{"formula": "tetragonal lead bismuth chromium oxide PbBiCrO4", "sg": "P42/m", "xc": "r²SCAN", "net magnetic moment μ [μ_B/atom]": 0.00}
{"formula": "cubic FeAl6Ge4S12", "sg": "I-43m", "xc": "r2SCAN+rVV10", "average volume per atom [Å³ per atom]": 22.8}
{"formula": "monoclinic Zn11Ni9Al2O22(OH)2", "sg": "C2/m", "xc": "r2SCAN+U", "largest atomic magnetic moment [μB]": 1.68, "net magnetization [T]": 0.00, "energy of the lowest non-ferromagnetic order relative to the ferromagnetic state [meV per magnetic atom]": -7}
{"formula": "orthorhombic KNaBaCu4O8", "sg": "Pmmn", "xc": "r²SCAN", "net magnetic moment μ [μ_B/atom]": 0.00}
{"formula": "hexagonal BaP2N4", "sg": "P6322", "xc": "r2SCAN+rVV10", "formation enthalpy [eV/atom]": -1.05}
{"formula": "orthorhombic silver molybdenum oxide Ag2MoO4", "sg": "Fddd", "xc": "r2SCAN+rVV10", "formation enthalpy [eV/atom]": -1.30, "observed": "Ag2MoO4 (Fd-3m): formation enthalpy -840.9 kJ/mol"}
{"formula": "monoclinic PaO(BO3)", "sg": "C2/m", "case": "(100) surface", "xc": "r2SCAN+rVV10", "ionisation energy [eV]": 7.20}
{"formula": "rhombohedral niobium carbide Nb7C6", "sg": "R-3", "case": "(02-21) surface", "xc": "GGA-PBEsol", "vacuum work function [eV]": 3.44}